{"formula": "tetragonal LaScGa₂", "sg": "#123", "xc": "PET-MAD-S 1.6 (machine-learned potential)", "atomic volume [Å³/atom]": 22.4}
{"formula": "rhombohedral KNbO₃", "case": "biaxially strained by +1% in the (0001) plane", "xc": "DFT (PBEsol)", "atomic volume [Å³/atom]": 13.0, "experimental value": "unstrained KNbO3 (P4mm): volume = 12.98 Å³/atom (diffraction)"}
{"formula": "HgMg4S5", "sg": "I-4m2", "xc": "SCAN+rVV10", "electron effective mass [mₑ]": 0.31}
{"formula": "trigonal Cd₂HgZn₃Se₆", "sg": "#156", "case": "in the unit cell of Cd₂HgZn₃S₆", "xc": "HSE06 hybrid DFT", "calculated E_g^dir [eV]": 1.613}
{"formula": "hexagonal TiAl₂", "sg": "#180", "xc": "HSE06 hybrid DFT", "N(E) within ~0.2 eV of E_F [states/eV per atom]": 0.724}
{"formula": "chalcopyrite AgInSe₂", "sg": "#122", "case": "uniaxially strained by -4.5% along [110]", "xc": "PET-OMAD-S (machine-learned potential)", "atomic volume [Å³/atom]": 26.9, "experimental value": "unstrained AgInSe2 (I-42d): volume = 27.27 Å³/atom (diffraction)"}
{"formula": "rhombohedral MgHfN₂", "sg": "#166", "case": "at a pressure of 5 GPa", "xc": "GLLB-SC", "calculated electronic band gap [eV]": 2.67}
{"formula": "orthorhombic Ir₂PtCu₂Al₃", "sg": "#35", "xc": "DFT-LDA", "N(E) within ~0.2 eV of E_F [states/eV per atom]": 0.335}
{"formula": "orthorhombic GaAl₄PAs₄", "sg": "#44", "case": "at a pressure of 6 GPa", "xc": "r²SCAN+SOC", "atomic volume [Å³/atom]": 20.9}
{"formula": "triclinic HfSe₂BrCl", "sg": "#1", "xc": "r²SCAN+D3(BJ)", "average distance between Br and its 2 nearest neighbours [Å]": 2.736}
{"formula": "Mg2CdZnSe4", "sg": "Amm2", "xc": "OFR2", "ΔH_f [eV per atom]": -0.99}
{"formula": "rhombohedral La₃C", "sg": "#166", "xc": "DFT (PBEsol)", "remark": "without LO-TO splitting", "highest-frequency Γ mode without LO–TO splitting [cm⁻¹]": 331}
{"formula": "trigonal La₄Sb₂S₃", "sg": "#164", "xc": "optB88-vdW", "remark": "doubtful: the gap is so narrow that the bands may be inverted", "harmonic mean of the directional hole effective masses [mₑ]": 0.353}
{"formula": "tetragonal LaPdMnGe₂", "sg": "#119", "case": "biaxially strained by +2% in the (110) plane", "xc": "r²SCAN+rVV10", "atomic volume [Å³/atom]": 19.8}
{"formula": "monoclinic In₂AlGaP₃As", "sg": "#8", "xc": "HSE06 hybrid DFT", "average distance between Ga and its 4 nearest neighbours [Å]": 2.418, "average distance between Al and its 4 nearest neighbours [Å]": 2.412}
{"formula": "rhombohedral ordered Mg₀.₂Hg₀.₈Se", "sg": "#160", "xc": "PET-MAD-S 1.6 (machine-learned potential)", "bulk elastic modulus [GPa]": 46}
{"formula": "MgZr3N", "sg": "Pmmm", "xc": "PET-OMAD-S (machine-learned potential)", "G_Hill [GPa]": 43.81, "modulus of elasticity (Hill average) [GPa]": 113.8, "ν_VRH": 0.298, "longitudinal acoustic velocity (polycrystalline average) [km/s]": 5.213, "polycrystalline shear wave velocity [km/s]": 2.794, "θ_D^el [K]": 351.5}
{"formula": "hexagonal TiZnGe", "sg": "#187", "xc": "r2SCAN meta-GGA", "atomic volume [Å³/atom]": 15.2}
{"formula": "monoclinic Na₂CdSnS₃Se", "sg": "#8", "xc": "r2SCAN meta-GGA", "electron effective mass [mₑ]": 0.26}
{"formula": "monoclinic Sc₂SnS₄", "sg": "#12", "xc": "HISS", "atomic volume [Å³/atom]": 23.5}
{"formula": "cubic MnPd₂Ga", "sg": "#225", "xc": "optPBE-vdW", "ΔH_f [eV per atom]": -0.41, "experimental value": "formation enthalpy = -218 kJ/mol (L21)"}
{"formula": "LaNbO4", "sg": "I41/a", "xc": "WC", "remark": "doubtful: it includes the strain energy of another functional's geometry", "ΔH_f [eV per atom]": -3.35}
{"formula": "KNaZn2As2", "sg": "P-3m1", "xc": "PBE0-1/3", "calculated E_g^dir [eV]": 2.482}
{"formula": "tetragonal V₂Mn₃Al", "sg": "#123", "xc": "PET-OMat-S (machine-learned potential)", "atomic volume [Å³/atom]": 12.2}
{"formula": "tetragonal Cr₅FeIr₂N₂", "sg": "#139", "xc": "r2SCAN meta-GGA", "remark": "doubtful: two programs disagree under PBEsol", "magnetic moment per atom [μ_B/atom]": 0.97}
{"formula": "cubic NbCoSi", "sg": "#216", "case": "uniaxially strained by +4.5% along [111]", "xc": "DFT (PBEsol)", "remark": "doubtful", "static dielectric constant κ": 34.7}
{"formula": "orthorhombic BaO₂", "sg": "#63", "case": "uniaxial [010] strain of -3.6%, laterally clamped", "xc": "B3LYP", "calculated E_g^dir [eV]": 4.757}
{"formula": "monoclinic PSeCl", "sg": "#11", "xc": "optB88-vdW", "electron effective mass [mₑ]": 0.51}
{"formula": "rhombohedral SrAg₂PbCl₆", "sg": "#148", "case": "uniaxially strained by -0.75% along [1-100]", "xc": "DFT (PBEsol)", "calculated electronic band gap [eV]": 3.11}
{"formula": "tetragonal LaTi₂PdRh", "sg": "#107", "xc": "DFT-LDA", "N(E) within ~0.2 eV of E_F [states/eV per atom]": 0.788}
{"formula": "orthorhombic BaAl", "sg": "#63", "xc": "HSE06 hybrid DFT", "remark": "doubtful: it includes the strain energy of another functional's geometry", "ΔH_f [eV per atom]": -0.16}
{"formula": "SrPd2In", "sg": "R-3m", "xc": "MACE-MPA-0 (machine-learned potential)", "ΔH_f [eV per atom]": -0.64}